Benchmark for La5Si4 (P41212)

Volume
- calculated, GGA-PBEsol: 26.88 Å³/atom
- calculated, r²SCAN: 28.35 Å³/atom
- expt.: 27.78 Å³/atom (diffraction)

Density
- calculated, GGA-PBEsol: 5.54 g/cm³
- calculated, r²SCAN: 5.25 g/cm³
- expt.: 5.372 g/cm³ (X-ray)